Calculated properties

- SiSn in R3m, neutral Sn vacancy (next to 1 Si and 3 Sn), 32-atom cell: DFT-PBEsol density of electronic states g(E) within roughly 0.4 eV on either side of the Fermi level 0.259 states/eV per atom
- PbSiN2 in #156: PET-OMat-S+D3(BJ) (machine-learned potential) lowest optical-branch frequency at the BZ center (negative for an imaginary mode) 121.3 1/cm
- ZrCuSiAs in P4/nmm, Ni substituting for Si, 12.5% Ni: DFT-PBEsol density of electronic states g(E) within roughly 0.4 eV on either side of the Fermi level 0.255 states/eV per atom
- MgHfN2 in I-42d, (110) surface, 8.6 Å film: LAK E_vac − E_CBM 2.74 eV
- TiN: DFT-PBE formation energy -1.81 eV per atom; vs experimental value: formation enthalpy = -337.9 kJ/mol, or -1.751 eV/atom (fcc metal lattice, 298 K)
- alpha-quartz SiO2 in #152: HSE06@PBE calculated band gap E_g 7.54 eV; vs experimental value: band gap = 8.9 eV (hexagonal, direct)
- TaMo2ReS8 in Pmm2, neutral Mo interstitial, 24-atom cell: DFT-HSE06 calculated largest spacing between adjacent energy levels near the Fermi level 0.515 eV, calculated energy separation between the highest filled and lowest empty states 0.000 eV, largest local spin magnetic moment μ_spin 0.000 μB
- NbWS4, sheet: PET-OMAD-S (machine-learned potential) average in-plane Young's modulus Y_2D 93.33 N/m
- rock-salt ScN in Fm-3m, (110) surface, 12.8 Å film: DFT-PBE valence band maximum below the vacuum level 3.34 eV
- NaBaGa3P4 in #215: rSCAN (remark: doubtful: it includes the strain energy of another functional's geometry) formation energy -0.17 eV per atom
- WSTe in #160: PBE+D3(BJ) calculated direct gap E_g,dir 1.426 eV
- HfZrNbN3 in #107: DFT-r2SCAN (remark: doubtful: it includes the strain energy of another functional's geometry) formation energy -1.69 eV per atom
- Ti5C2N3 in C2/m, B substituting for N (site 1 of 2), 4.76% B: DFT (LDA) density of electronic states g(E) within roughly 0.4 eV on either side of the Fermi level 0.323 states/eV per atom
- Y2Sc2In3N7 in #44: HSE03 calculated largest spacing between adjacent energy levels near the Fermi level 2.057 eV, calculated energy separation between the highest filled and lowest empty states 2.057 eV
- HfTiVMoO8 in #3: PBE+U density of electronic states g(E) within roughly 0.4 eV on either side of the Fermi level 0.262 states/eV per atom, spin polarization P close to the Fermi level 54.03 %, largest local spin magnetic moment μ_spin 1.780 μB
- ZrSnSe2Te2 in #10, ultrathin sheet, 2 ML: PBE+D3(BJ) (remark: doubtful) density of electronic states g(E) within roughly 0.2 eV on either side of the Fermi level 0.292 states/eV per atom
- TaSnSe4 in #10: PBE+D3(BJ) formation energy -0.55 eV per atom
- Ca2Mg4AsN3 in #8, neutral calcium self-interstitial (Ca_i), 50 atoms per supercell, pure elements as reference: optB88-vdW (remark: doubtful: it includes the strain energy of another functional's geometry) defect formation enthalpy ΔH_f 2.25 eV
- PtCuSn2 in P-3m1: DFT (LDA) average volume per atom 18.8 Å³/atom
- wurtzite InAs: DFT-HSE06 calculated direct gap E_g,dir 0.215 eV; vs experimental value: InAs (wurtzite, P63mc): band gap = 0.48 eV (nanostructure, 10 K, polarized photocurrent spectroscopy)
- monoclinic ZrO2 in P21/c, (001) surface, 10.6 Å film: HSE06@PBE calculated band gap E_g 5.81 eV; vs experimental value: bulk ZrO2 (P21/c): band gap = 5.5 eV
- HfO2 in #18, (010) surface plane, d_slab = 5.1 Å: DFT-PBEsol valence band maximum below the vacuum level 3.98 eV
- CdSnP2 in #160, (11-20) surface plane, d_slab = 8.3 Å: DFT-PBEsol surface energy 0.54 J/m2
- TaMoN2 in #164, (10-10) surface plane, d_slab = 9.9 Å: DFT-PBEsol workfunction 4.33 eV
- ZnTe, (10-10) surface slab, thickness ≈ 7 Å, Se substituted for the outermost Te: DFT-HSE06 E_vac − E_CBM 3.39 eV
- D022 TiAl3 in I4/mmm: PET-OMAD-S (machine-learned potential) formation energy -0.41 eV per atom; vs experimental value: formation enthalpy = -146.4 kJ/mol (DO22, 298 K)
- Ta2PdS6 in #12, neutral palladium self-interstitial (Pd_i), 27 atoms per supercell, pure elements as reference: rev-vdW-DF2 defect formation enthalpy ΔH_f 0.15 eV
- ZrPCl in #156, neutral chlorine vacancy (V_Cl), (0001)-oriented, in-plane biaxial strain of +2.4%, supercell size 27 atoms: r2SCAN+D3(BJ)-ATM (remark: doubtful) net spin magnetic moment per cell 1 μB
- LuNbO4 in #4: DFT-PBE arithmetic mean of the Voigt and Reuss shear moduli 76.43 GPa, Young's modulus (Voigt–Reuss–Hill average) 197.3 GPa, Poisson's ratio (Voigt–Reuss–Hill average) 0.290, polycrystalline P-wave velocity 5.811 km s⁻¹, speed of sound (shear waves, polycrystal) 3.158 km s⁻¹
- Hf2ZrS6 in #12, ultrathin sheet, 2 ML: PBE+D3(BJ) cleaving energy 0.41 J/m2
- SnPbSi2Ge4 in Cm: optB86b-vdW (remark: doubtful: it includes the strain energy of another functional's geometry) ΔE_mix vs. Cm SnSiGe2 and Cm PbSiGe2 2.760 meV atom⁻¹
- GeSiCSn in R3m, (11-20) surface, 3.8 Å film: DFT-r2SCAN valence band maximum below the vacuum level 5.10 eV